First-principles data

Calculations on monoclinic Co2O(PO4) (space group C2/c, no. 15) with PBE0 yield a maximum on-site magnetic moment of 3.03 Bohr magnetons and a saturation magnetisation μ_0M_s of 0.00 T.
With DFT (PBE), we obtain for monoclinic KLaPdO3 (space group C2/m, no. 12) a V/N of 17 A^3/atom. When it is measured, the volume is 15.97 Å³/atom (294 K, diffraction).
Calculations on Cs4IBr3 (space group Pm-3m) with rev-vdW-DF2 yield a ΔEf of -1.8 eV atom⁻¹.
Calculations on tetragonal CsBaBiO4 (space group I4mm, no. 107) with r²SCANh yield a V/N of 18 A^3/atom.
With DFT (PBE), we obtain for the (100) face of β-mercuric sulfide (another cut) a specific surface energy of 1.1 J m-2.
Calculations on cubic perovskite barium cerium oxide with DFT (r2SCAN) yield a crystallographic density Dx of 6.16 g/cm^3, an energy relative to the most stable decomposition products of 48 meV atom⁻¹ and a cohesive energy per atom of 6.29 eV atom⁻¹. In experiments on BaCeO3 (tetragonal perovskite), the density is 6.363 g/cm³ (theoretical density).
Calculations on trigonal Eu2Bi2S5 (space group P-3m1, no. 164) with r²SCAN+U, with Eu²⁺ and U = 5 eV yield an energy position of the first unoccupied 4f state from r²SCAN+U of 10.2 eV and a r2SCAN+U energy of the highest occupied 4f state of 0.1 eV.
Calculations on rhombohedral Na2PdP (space group R3m, no. 160) with DFT (r2SCAN) yield a shear modulus G of 23 GPa and a Young's modulus (Y) of 58 GPa.
With DFT (r2SCAN), we obtain for perovskite potassium trifluoronickelate a maximum on-site magnetic moment of 1.68 Bohr magnetons, a saturation magnetisation μ_0M_s of 0.00 T and an energy by which FM order is favored over the best competing order of -113 meV per magnetic atom. Experiment gives KNiF3 (Pm-3m) an ordered moment of 1.9 μB (perovskite, for Ni, neutron diffraction).
With DFT (r2SCAN), we obtain for trigonal nickel thiogallate (space group P-3m1, no. 164) a ΔEf of -0.7 eV atom⁻¹.
Calculations on hexagonal PtIn (space group P6/mmm, no. 191) with DFT (r2SCAN) yield a crystallographic density Dx of 12.54 g/cm^3, an energy relative to the most stable decomposition products of 20 meV atom⁻¹, a cohesive energy per atom of 4.65 eV atom⁻¹ and a DOS at the Fermi level of 0.24 per eV per atom.
With r²SCAN+rVV10, we obtain for Ta4C3Sb2 (space group P-3m1) (no spin) a V/N of 16 A^3/atom.
Calculations on BeB2CN4 (space group I-4) with DFT (PBE) yield a ΔEf of -0.7 eV atom⁻¹.
Calculations on RbZn4As3 (space group P4/mmm) with DFT (r2SCAN) yield a crystallographic density Dx of 5.29 g/cm^3, an energy relative to the most stable decomposition products of -23 meV atom⁻¹ and a cohesive energy per atom of 2.30 eV atom⁻¹.
Calculations on Hf3Zr2Sb3 (space group P63/mcm) with r²SCAN+rVV10 yield a V/N of 22 A^3/atom.
Calculations on rocksalt strontium monoselenide (space group Fm-3m, no. 225) with hybrid DFT (HSE06) yield a calculated band-gap energy of 3.1 eV. Measurements on it find a band gap of 3.81 eV (single crystal, optical spectra).